Calculated properties

According to DFT (r2SCAN), PdSn2 (Fm-3m) (-1.5% uniaxial strain along [001]) has a mean atomic volume of 22.6 Å³ per atom. In the lab, unstrained PdSn2 (I41/acd) shows a volume of 21.37 Å³/atom (diffraction).
According to hybrid DFT (HSE06), ZrZnGa2 (P4/mmm) has a mean atomic volume of 16.7 Å³ per atom.
According to r2SCAN0+SOC, Rb2SrSe2O8 (R-3m) has a mean atomic volume of 16.0 Å³ per atom.
According to DFT (r2SCAN), NaAlPH (P63mc) (at 7.5 GPa) has a mean atomic volume of 15.0 Å³ per atom.
According to DFT (r2SCAN), A15 Mo3Ge has a mean atomic volume of 15.1 Å³ per atom.
According to SG4, PdPtNiSi3 (R3m) has a mean atomic volume of 14.5 Å³ per atom.
According to PBE0, RbAu3Si (R3m) has a mean atomic volume of 23.6 Å³ per atom.
According to DFT (r2SCAN), Cs2PbGeBr6 (R-3) (under 3 GPa) has a mean atomic volume of 33.9 Å³ per atom.
According to DFT (r2SCAN), Rh3AuAl4 (P4/mmm) has a mean atomic volume of 13.9 Å³ per atom.
According to DFT (PBEsol), Sc4Al3N7 (R3m) has a mean atomic volume of 9.9 Å³ per atom.
According to DFT (r2SCAN), 2H-SiC (P63mc) has a mean atomic volume of 10.3 Å³ per atom. Experiment gives SiC (P63mc) a volume of 10.34 Å³/atom (diffraction).
According to DFT (r2SCAN), Cd2Zn2STeSe2 (Amm2) has a mean atomic volume of 26.3 Å³ per atom.
At the optB88-vdW level, RhPt2Sn (P4/mmm) shows a mean atomic volume of 16.3 Å³ per atom.
According to hybrid DFT (HSE06), HfTaZrSi6 (P2) has a mean atomic volume of 15.5 Å³ per atom.
At the DFT (r2SCAN) level, tetragonal perovskite potassium niobate (+2% uniaxial strain parallel to [001]) shows a mean atomic volume of 13.2 Å³ per atom. In experiments on unstrained KNbO3 (P4mm), the volume is 12.98 Å³/atom (diffraction).
According to PBE0+SOC, BaO3 (Aea2) (under 10 GPa) has a mean atomic volume of 14.6 Å³ per atom.